First-principles data

[GGA-PBEsol] CrHf4NbN6 (P-3m1), +1.2% uniaxial strain along [0001]: magnetization M = 0.15 Bohr magnetons per atom
[LDA] MgSnSeTe (R3m) (remark: doubtful: the gap is so narrow that the bands may be crossed or inverted): calculated energy band gap = 0.07 eV
[MS2] In3Au (Fm-3m): near-Fermi-level density of states (DOS, window half-width ≈ 0.2 eV) = 0.395 states/eV per atom
[HSE06] MnBi2Te4, sheet: EA = 3.80 eV
[HSE03] Li4TiO4 (Cmcm): calculated smallest valence-to-conduction band gap at the same k-point = 6.149 eV
[PET-OMat-S (machine-learned potential)] Zr3Ag3In2 (Pmm2) (remark: doubtful: it relaxed to a cell whose proportions differ from the given one's by over 8%): B0 = 80 GPa
[r²SCAN] L12 Pt3Sn (Pm-3m), at 5 GPa (remark: without LO-TO splitting): top zone-centre optical mode = 182 1/cm
[GGA-PBEsol] Ba2ScNbO6 (P4/mmm), +1% uniaxial strain along [110], other dimensions held: calculated energy band gap = 0.51 eV
[GGA-PBEsol] SiGa (P63mc), at 2 GPa: near-Fermi-level density of states (DOS, window half-width ≈ 0.2 eV) = 0.352 states/eV per atom, avg. Fermi velocity vF = 9.829 10⁵ m/s
[GGA-PBEsol] BiSbO4 (Cmmm) (remark: doubtful): effective mass of electrons = 0.37 m_e
[PET-OMat-S (machine-learned potential)] Sr2ZrSnO6 (Fm-3m): mean atomic volume = 14.2 Å³/atom
[MACE-MPA-0 (machine-learned potential)] VGa2 (P6222) (remark: without LO-TO splitting): top zone-centre optical mode = 228 1/cm
[GGA-PBEsol] Ni7Al2Ge2 (P-6m2), (0001) in-plane biaxial strain of -2.25%: lattice constant a = 3.847 Å, c lattice constant = 9.917 Å, D_calc = 7.970 g/cm³, average distance from each atom to its closest neighbor = 2.334 Å, shortest Ni–X distance (X in the first shell) = 2.221 Å, longest Ni bond length in the first coordination shell = 2.623 Å
[GGA-PBE] In3Ga3N4As2 (P3m1), +0.75% uniaxial strain along [0001]: calculated energy band gap = 0.00 eV
[SevenNet-l3i5 (machine-learned potential)] HfTiC2 (Pmmn): mean atomic volume = 11.4 Å³/atom
[GGA-PBE] LuTaN2F2 (P-4m2): mean atomic volume = 12.1 Å³/atom
[TPSS] MgLaInO4 (I4mm), on the lattice of MgLaYO4: effective mass of electrons = 0.27 m_e
[optB88-vdW] 1T-HfS2: B0 = 42 GPa [experimental value: bulk modulus 31.9 GPa]
[GGA-PBE] VTe2, sheet, +1.5% uniaxial strain in its plane, at right angles to a shortest lattice vector: magnetization M = 0.32 Bohr magnetons per atom
[MACE-MPA-0 (machine-learned potential)] Ca2AuInO4 (P4/mmm) (remark: without LO-TO splitting): top zone-centre optical mode = 529 1/cm
[MACE-MPA-0 (machine-learned potential)] Cr3Si-type Mo3Pt, [111] axis strained uniaxially by -2.4%: mean atomic volume = 15.7 Å³/atom [experimental value: unstrained Mo3Pt (Pm-3n): volume 15.50 Å³/atom (diffraction)]
[optB86b-vdW] NbW2MoSe8 (Pmm2) (remark: doubtful: it includes the strain energy of another functional's geometry): formation enthalpy = -0.65 eV atom⁻¹
[PW91] TaInS2 (P-6m2): near-Fermi-level density of states (DOS, window half-width ≈ 0.2 eV) = 0.383 states/eV per atom, avg. Fermi velocity vF = 4.826 10⁵ m/s
[GW (G0W0@PBE)] Ga2AlPAs2 (Cm), (001) in-plane biaxial strain of +2%: calculated smallest valence-to-conduction band gap at the same k-point = 1.817 eV
[GGA-PBE] Ag3Cu3Sn2 (Pm): shortest Ag–X distance (X in the first shell) = 2.740 Å, longest Ag bond length in the first coordination shell = 3.116 Å
[GGA-PBEsol] Sc2InAlO6 (R3), R3 order with 23% unlike pairs (remark: doubtful: it includes the strain energy of another functional's geometry): formation enthalpy = -3.01 eV atom⁻¹
[GGA-PBEsol] δ-AuSn (P63/mmc): elastic constant C13 = 65.73 GPa, elastic constant C33 = 169.2 GPa, elastic constant C44 = 27.88 GPa, Hill-averaged Poisson ratio = 0.381, longitudinal sound velocity vl (polycrystalline) = 3.235 km/s, vt (polycrystal) = 1.419 km/s [experimental value: Poisson's ratio 0.3 (δ, polycrystal, resonance)]
[GGA-PBE] Tl3VSe4 (I-43m) (remark: without LO-TO splitting): top zone-centre optical mode = 361 1/cm [experimental value: highest zone-centre phonon 366 cm⁻¹ (at 300 K, by Raman spectroscopy)]
[GGA-PBEsol] Fe2CoPtNi4 (Pmm2), uniaxial [010] strain of +4.5%, laterally clamped: magnetization M = 1.30 Bohr magnetons per atom
[rev-vdW-DF2] MoVSn2Se8 (P2/m), at 6 GPa: mean atomic volume = 20.9 Å³/atom
[CHGNet 0.3.0+D3(BJ) (machine-learned potential)] Sb2Se3 (Pnma), -1.5% uniaxial strain along [001]: mean atomic volume = 24.5 Å³/atom [experimental value: unstrained Sb2Se3 (Pnma): volume 27.09 Å³/atom (diffraction)]
[GGA-PBE] Pd2Ge (P63/mmc): mean atomic volume = 15.3 Å³/atom